CuC32N8Cl16 (C2/m): theory against experiment

Volume. Calculations give 14.56 Å³/atom with r2SCAN+rVV10. Experiment gives 14.98 Å³/atom (295 K, diffraction).